Calculated properties

Formula, Symmetry, System, Theory, Remark, Result, observed
triclinic C17H10N5O8Te4, P-1, -, rVV10, -, harmonic average of the effective mass of holes over crystal directions 0.981 mₑ; shear modulus (VRH average) 5.20 GPa; Young's modulus E in the Hill approximation 14.05 GPa; Poisson's ratio (Hill) 0.351, -
orthorhombic Cu2Pt3Ti, Cmmm, -, DFT (LDA), -, density of states within about 0.2 eV of the Fermi energy 0.372 states/eV per atom, -
monoclinic MnLi2As2O7, C2/c, -, PBE+U, -, net spin moment 0.00 μB/atom, -
tetragonal Zr4NiN5, I4/m, -, optB88-vdW, -, theoretical bandgap energy 0.00 eV, -
orthorhombic MoHf3C3N, Amm2, -, DFT-HSE06, -, theoretical bandgap energy 0.00 eV, -
orthorhombic VMoNb2S8, Pmm2, -, r²SCAN+D3(BJ), -, theoretical bandgap energy 0.00 eV, -
tetragonal Bi2Sr5OTe, P4/mmm, at p = 4.5 GPa, GLLB-SC, -, conduction-band effective mass 0.24 mₑ, -
YTaO4, P-4m2, at 10 GPa, DFT-PBEsol, -, frequency of the lowest Γ-point optical mode (negative values denote imaginary frequencies) -127.4 cm^-1, -
hexagonal SnIn3, P6_3/mmc, -, revTPSS, -, volume per atom 25.6 Å³ per atom, -
cubic Fe7Mn, Fm-3m, -, r²SCAN+rVV10, -, spin polarization around the Fermi energy -63.73 %; maximum local spin moment 3.542 Bohr magnetons, -
cubic CH4, I-43m, at p = 1.5 GPa, r²SCAN+D3(BJ), without LO-TO splitting, highest phonon wavenumber at q = 0 (without LO–TO splitting) 3175 cm^-1, -
trigonal HfSrTeO6, P312, -, DFT-PBEsol, doubtful, harmonic average of the effective mass of holes over crystal directions 5.303 mₑ, -
tetragonal InZn7N2, P4/mmm, -, DFT-r2SCAN, doubtful: it includes the strain energy of another functional's geometry, heat of formation 0.24 eV atom⁻¹, -
tetragonal IrNbGe, P-42m, -, DFT-HSE06, -, density of states within about 0.4 eV of the Fermi energy 0.110 states/eV per atom, -
anti-CdI2-type CTa2, -, at p = 7.5 GPa, DFT-PBEsol, -, volume per atom 13.3 Å³ per atom, "CTa2 (P-3m1) at ambient pressure: volume 13.77 Å³/atom (293 K, diffraction)"
monoclinic Mo4La2O15, P2_1/c, -, r²SCAN0+SOC, -, theoretical E_g (direct) 5.733 eV, -
NiAl2, C2/m, -1.5% biaxial strain in the (100) plane, rSCAN, -, density of states within about 0.2 eV of the Fermi energy 0.399 states/eV per atom, -
orthorhombic IrPO2F6, Cmmm, -, HSE06+D3, -, maximum local spin moment 1.351 Bohr magnetons, -
orthorhombic Br, Cmce, at p = 4 GPa, r²SCAN+rVV10, doubtful, harmonic average of the effective mass of holes over crystal directions 0.431 mₑ, -
orthorhombic Pt4Hf3Ge4, Immm, -, DFT-r2SCAN, -, density ρ 14.32 g/cm³; average distance from each atom to its closest neighbor 2.564 angstrom; lattice parameter a 4.066 angstrom; lattice parameter b 6.877 angstrom; cell length c 13.32 angstrom; mean distance between the platinum site and the 10 closest atoms 2.767 angstrom, -
HfRh5, Cmmm, +3% biaxial strain in the (100) plane, DFT-PBEsol, -, density of states within about 0.2 eV of the Fermi energy 1.196 states/eV per atom; strain energy per atom 26.79 meV atom⁻¹; mean in-plane stress σ_∥ (positive = tensile) 9.399 GPa, -
Y2Ir4InGe3, P-4m2, -, PET-OMat-S (machine-learned potential), -, frequency of the lowest Γ-point optical mode (negative values denote imaginary frequencies) 39.53 cm^-1, -
rhombohedral Sn6AgPd, R-3, -, DFT-PBEsol, without LO-TO splitting, highest phonon wavenumber at q = 0 (without LO–TO splitting) 186 cm^-1, -
orthorhombic VTa2HfO8, C222, at p = 3 GPa, DFT-r2SCAN, -, lattice parameter a 5.578 angstrom; lattice parameter b 9.882 angstrom; cell length c 5.583 angstrom; density ρ 7.763 g/cm³; average distance from each atom to its closest neighbor 1.992 angstrom; smallest first-neighbour distance of oxygen 1.965 angstrom, -